compound, symmetry, case, lab value, theory, remark, result
MgZn2S3, Cm, "(010) surface, 11.5 Å film", -, HSE06@PBE, -, computed band gap 3.90 eV
1T'-MoTe2, -, -, -, r2SCAN+D3(BJ), -, density of states within about 0.4 eV of the Fermi level 0.297 states/eV per atom
tetragonal SnBi, #119, "(100) surface plane, 15.5 Å thick film", -, DFT (PBE), -, density of states within about 0.2 eV of the Fermi level 0.528 states/eV per atom
monoclinic As2Se3, #12, "nanosheet, layer count 2", -, DFT (r2SCAN), -, ionization energy 5.30 eV
monoclinic Ca2ZrTiO6, #12, -, -, DFT-LDA, doubtful: it includes the strain energy of another functional's geometry, formation energy -3.57 eV per atom
rhombohedral NaAgClBr, #160, "(11-20) surface plane, 6.2 Å thick film", -, hybrid DFT (HSE06), -, ionization energy 6.50 eV
TiO2-II, -, "(100) surface plane, 6.8 Å thick film", "TiO2 (rutile, P42/mnm): mean surface energy 2.2 J/m² (calorimetry)", DFT-LDA, -, surface energy 1.58 J/m²
monoclinic Al4GeO8, #12, "(001) surface plane, 7.6 Å thick film", -, DFT (PBEsol), -, surface energy 1.51 J/m²
VSi2, -, "(0001)-oriented film, about 11 Å thick, with niobium in place of the outermost vanadium", -, DFT-LDA, doubtful, work function 4.01 eV
cubic LuH2, -, -, "a = 5.033 Å (diffraction), density 9.22 g/cm³ (fluorite)", DFT (PBE), -, lattice constant a 5.018 Å; density 9.302 g/cm³; mean distance to the nearest neighbour 2.173 Å; shortest distance between two atoms 2.173 Å
Ga4TeSe3, P3m1, "As substituting for Se (site 2 of 3), 16.7% As", -, hybrid DFT (HSE06), doubtful, net spin moment of the cell 0.125 μB; largest spin moment on one atom 0.030 μB
C11b HfPd2, -, "(110) surface plane, 9.7 Å thick film", -, DFT (PBE), -, work function 4.30 eV
orthorhombic Ta3MoCo2, #42, -, -, DFT (PBE), -, formation energy -0.19 eV per atom
MgZnO2, C2/m, "(010) surface, 6.0 Å film", "MgZnO2 (alloy, P63mc): band gap 4.5 eV (film)", HSEsol, -, computed smallest direct gap 2.560 eV
orthorhombic W2MoSi6, #21, "substitutional vanadium impurity at the molybdenum site, site fraction 1/4", -, DFT (PBEsol), -, substitution energy -0.27 eV
3C-SiC, F-43m, "P substituting for C, 6.25% P", -, DFT (PBEsol), doubtful, net spin moment of the cell 0.013 μB; largest spin moment on one atom 0.000 μB
trigonal Pt3TeSe5, #156, "neutral vacancy on the selenium sublattice (site 5 of 5), 36-atom supercell, referenced to the pure elements", -, PBE+D3(BJ), -, formation energy 2.10 eV
cubic Al3GaAs4, #215, -, -, DFT (PBE), -, volume 23.6 Å³ per atom
MgAl2, P-3m1, "(10-11) surface, 7.6 Å film", -, DFT (PBEsol), -, density of states within about 0.2 eV of the Fermi level 0.430 states/eV per atom
trigonal Al4N3P, #156, "neutral lithium in an interstitial position, 32-atom supercell", -, SCAN, -, density of states within about 0.4 eV of the Fermi level 0.099 states/eV per atom
rhombohedral Rb2PtCl3Br3, #160, -, -, DFT (PBE), -, bulk modulus 10 GPa
orthorhombic Ti2N2O, #36, "(010) surface plane, 12.0 Å thick film", -, DFT (PBEsol), -, electron affinity 2.64 eV
orthorhombic Ta2TiC3, #71, "(001) surface plane, 18.7 Å thick film", -, DFT (PBEsol), -, density of states within about 0.2 eV of the Fermi level 0.332 states/eV per atom
monoclinic NaOH, #11, "substitutional strontium impurity at the sodium site, site fraction 1/16", -, DFT (r2SCAN), -, substitution energy -0.74 eV
HfVO4, P21, "neutral Li interstitial, 24-atom cell", -, DFT (PBEsol), -, net spin moment of the cell 5 μB; largest spin moment on one atom 0.995 μB
tetragonal CoNiSi4, #123, "(101) surface plane, 9.2 Å thick film", -, DFT (PBE), doubtful: it includes the strain energy of another functional's geometry, surface energy 1.28 J/m²
tetragonal RhPb2, #140, -, -, DFT (PBEsol), -, density of states within about 0.2 eV of the Fermi level 0.567 states/eV per atom
Cr23C6-type Ni23B6, -, "neutral vacancy on the nickel sublattice (next to 4 Ni), supercell of 29 atoms, under boron-rich conditions", -, DFT (r2SCAN), doubtful: it includes the strain energy of another functional's geometry, formation energy 0.87 eV
InAlPSb, R3m, "(11-20) surface, 8.5 Å film", -, revPBE, -, electron affinity 3.89 eV
GeSi9, Cm, -, -, TASK, "doubtful: the k-points may have missed a band edge, or a crossing of bands", computed widest gap near the Fermi level 1.143 eV; computed gap between filled and empty levels 1.143 eV
monoclinic TiMoSi2, #11, -, -, optB88-vdW, -, volume 14.8 Å³ per atom
Rh, -, "(111) surface plane, 15.3 Å thick film", -, DFT (PBE), "doubtful: the k-mesh, or the interpolation on it, may be too coarse", density of states within about 0.2 eV of the Fermi level 1.496 states/eV per atom